Simulation summary

GGA-PBEsol gives tetragonal WSi2 (I4/mmm) a volume of 13 Å^3/atom. In experiments on it, the volume is 13.48 Å³/atom (diffraction). EAM (force field) gives Cu (Fm-3m) a volume of 12 Å^3/atom. In experiments on it, the volume is 11.81 Å³/atom (diffraction).